Calculated properties

HfCu3O4 (space group P2/m), at 1.5 GPa | DFT (PBEsol) | V/N 12 Å^3/atom
Co-Ga-Al compound Co2GaAl (space group P4/mmm), (110) plane strained biaxially by +2% | PET-MAD-S 1.6 (machine-learned potential) | V/N 12 Å^3/atom
BeSeO4 (space group I-4) | MACE-MPA-0 (machine-learned potential) | formation enthalpy -1.5 eV per atom; vs experiment: BeSeO4 (phase not stated): formation enthalpy = -890.36 kJ/mol (298.15 K)
zinc-blende SiGe (space group F-43m) | MS2 | calculated direct band gap 2.575 eV
magnesium cadmium zinc oxide Mg2CdZnO4 (space group Cm) | DFT (PBE) | V/N 13 Å^3/atom
lead tin sulfide Pb3SnS4 (space group P4/mmm), ε_biax = +2.4% in the (110) plane, all other strains zero | DFT (PBEsol) (remark: doubtful: the k-mesh, or the interpolation on it, may be too coarse) | mean nearest-neighbour distance 2.930 Å | min. Pb–1NN distance 2.930 Å | distance from Pb to its farthest first-shell neighbor 3.071 Å
Au-Ag compound AuAg (space group Pm-3m) | WC (remark: doubtful) | Fermi-surface average of vF 11.48 10⁵ m/s
sodium tantalum niobium oxide Na2TaNbO6 (space group R3), (0001) plane strained biaxially by +1.5% | PET-OMat-S (machine-learned potential) (remark: without LO-TO splitting) | highest optical phonon frequency at Γ 748 cm-1
SiO2 (space group Fddd), uniaxially strained by +0.5% along [100] | BKS (force field) | V/N 14 Å^3/atom; vs experiment: unstrained SiO2 (P3121): volume = 12.62 Å³/atom (diffraction)
hafnium zirconium titanium nitride HfZrTiN3 (space group P3m1), uniaxially strained by +2% along [0001], zero transverse strain | PET-MAD-S 1.6 (machine-learned potential) | strain-induced change in total energy 5.116 meV per atom | σ (uniaxial, tension positive) 7.206 GPa
Ru-Fe compound RuFe6 (space group C2/m) | DFT (PBEsol) | total magnetic moment per atom 2.0 μ_B/atom
SnSi4C3Ge2 (space group R3m) | DFT (PBEsol) | V/N 15 Å^3/atom
SnHf2GeO8 (space group Immm), (001) plane strained biaxially by -0.8% | DFT (PBE) | distance from Sn to its farthest first-shell neighbor 2.113 Å | out-of-plane strain ε⊥ for the (001) orientation 0.205 %
copper tin sulfide Cu2SnS3 (space group Cc), (001) plane strained biaxially by +2% | DFT-LDA | V/N 19 Å^3/atom; vs experiment: unstrained Cu2SnS3 (Cc): volume = 20.06 Å³/atom (293 K, diffraction)
La-Y compound LaY (space group R3m), (0001) plane strained biaxially by -0.5% | DFT-LDA | DOS near EF (about ±0.2 eV) 1.359 states/eV per atom | strain-induced change in total energy 0.382 meV per atom | mean biaxial stress (tension positive) -0.425 GPa
LaSc5Al2O12 (space group Cm), on the lattice of LaY5Al2O12 | DFT (r2SCAN) | mean nearest-neighbour distance 1.967 Å | ⟨dNN⟩ (Sc site, 7-fold coordination) 2.362 Å